Computed values

Task: estimate the PBEsol result for tetragonal FeCo3Al2 in P4/mmm (uniaxial strain ∥ [001]: +0.5%) (remark: doubtful).
Answer: spin polarization near the Fermi level 19.63 %

Task: estimate the vdW-DF2 result for orthorhombic CaRuCuSi2 in F222 (F222 atomic arrangement).
Answer: mean density of states in a window of roughly ±0.4 eV centred on EF 0.469 states/eV per atom

Q: What does r2SCAN give for cubic Mn2CoGe in F-43m (at 16 gigapascals) (remark: doubtful)?
A: The unit-cell edge length a is 5.611 Å, the density is 9.077 g/cm³, the mean nearest-neighbor separation is 2.430 Å, the shortest Co nearest-neighbour distance is 2.430 Å and the maximum distance from Co to its first-shell neighbors is 2.430 Å.
As measured, Mn2CoGe (F-43m) at ambient pressure has a = 5.8 Å (polycrystal, powder XRD).

Task: estimate the LAK result for post-perovskite MgGeO3 in Cmcm.
Answer: volume per atom 9.3 Å³/atom
As measured, MgGeO3 (C2/c) has a volume of 10.88 Å³/atom (293 K, diffraction).

Q: What does HSE12s give for CuAuSn in I4/mmm (+1% biaxial strain in the (001) plane)?
A: The volume per atom is 18.5 Å³/atom.

Task: estimate the PBEsol result for monoclinic Na2MgZrSeS3 in Pm (remark: doubtful).
Answer: one-third of the trace of the high-frequency dielectric tensor 7.081 and long-wavelength index of refraction (isotropic average) 2.661

Task: estimate the SevenNet-0 (machine-learned potential) result for Cd3Hg2Se3Te2 in R3m (at 4 GPa).
Answer: volume per atom 24.5 Å³/atom

Q: What does r2SCAN give for trigonal CdMg5S5Se in P3m1 (remark: without LO-TO splitting)?
A: The highest phonon wavenumber at q = 0 (without LO–TO splitting) is 399 cm^-1.

Q: What does PET-OMAD-S+D3(BJ) (machine-learned potential) give for monoclinic C12H4Br4O2 in P21/c (remark: without LO-TO splitting)?
A: The highest phonon wavenumber at q = 0 (without LO–TO splitting) is 3084 cm^-1.

Q: What does HSE06+D3(BJ) give for triclinic C40H60N2O6 in P-1 (at 1 gigapascals)?
A: The calculated lowest direct bandgap is 1.715 eV.
As measured, C40H60N2O6 (P-1) has an optical gap of 1.91 eV (film, optical absorption).

Q: What does MS1 give for HfNbS4 in P-3m1?
A: The mean density of states in a window of roughly ±0.4 eV centred on EF is 0.341 states/eV per atom.

Task: estimate the SCAN result for Cs2AlInC4O12 in P-1 (remark: doubtful).
Answer: electron effective mass 1.04 m_e

Q: What does HSE06 give for trigonal LaRh2O6 in P-31m (+2.4% (10-10) biaxial strain)?
A: The maximum spin magnetic moment on a single atom is 0.783 μ_B.

Task: estimate the HSE06 result for beta-GaN.
Answer: unit-cell edge length a 4.497 Å, density 6.115 g/cm³, mean nearest-neighbor separation 1.947 Å, shortest N nearest-neighbour distance 1.947 Å and maximum distance from N to its first-shell neighbors 1.947 Å
In the lab, GaN (F-43m) shows a = 4.5 Å (cubic) and a density of 6.095 g/cm³ (zincblende).

Q: What does SCAN+rVV10 give for orthorhombic Al5GaP5As in Pmm2 (sheared by +4.5% between the [001] and [010] axes)?
A: The hole effective mass mh* harmonically averaged over directions is 0.336 m_e.

Task: estimate the HSE06 result for cubic RhCo3C in Pm-3m (remark: doubtful: it includes the strain energy of another functional's geometry).
Answer: enthalpy of formation 0.11 eV/atom

Task: estimate the vdW-DF-C09 result for Ti10TaNb in C2/m (+3.6% biaxial strain in the (001) plane).
Answer: mean density of states in a window of roughly ±0.4 eV centred on EF 1.714 states/eV per atom

Q: What does r2SCAN+D3(BJ)-ATM give for monoclinic Cs2CaZn2S4 in C2/m (uniaxial strain ∥ [010]: -1%)?
A: The strain energy Es is 0.523 meV/atom and the longitudinal stress in uniaxial tension (+) or compression (−) is -0.644 GPa.

Q: What does PBEsol give for Mg4MnCd3S4Te4 in Cm?
A: The total magnetic moment per atom is 0.31 μB per atom.

Q: What does TASK give for NpH2 in Fm-3m (+0.8% biaxial strain in the (001) plane) (remark: not the ground state)?
A: The mean density of states in a window of roughly ±0.2 eV centred on EF is 1.167 states/eV per atom, the mean Fermi velocity ⟨vF⟩ is 1.695 10⁵ m/s, the spin polarization near the Fermi level is 79.45 % and the maximum spin magnetic moment on a single atom is 4.055 μ_B.

Q: What does PET-OMat-S (machine-learned potential) give for monoclinic TiTaAl6 in C2/m?
A: The Voigt–Reuss–Hill shear modulus is 83.35 GPa, the VRH-averaged elastic modulus E is 202.3 GPa, the Hill-averaged Poisson ratio is 0.214, the longitudinal wave velocity of the polycrystalline aggregate is 6.703 km s⁻¹, the aggregate shear-wave velocity VS is 4.044 km s⁻¹ and the Debye temperature from elastic wave velocities is 529.3 K.

Task: estimate the PET-OMat-S (machine-learned potential) result for tetragonal Fe7Pt3PdNi3 in P4mm.
Answer: bulk modulus B 177 GPa

Q: What does PBEsol give for tetragonal Nb8Au in I4/mmm (+2% (001) biaxial strain)?
A: The mean density of states in a window of roughly ±0.2 eV centred on EF is 0.870 states/eV per atom, the strain energy Es is 11.57 meV/atom and the mean in-plane stress σ∥ (positive = tensile) is 5.194 GPa.

Task: estimate the MACE-MPA-0 (machine-learned potential) result for rhombohedral AlCo3Ag in R3m.
Answer: enthalpy of formation 0.10 eV/atom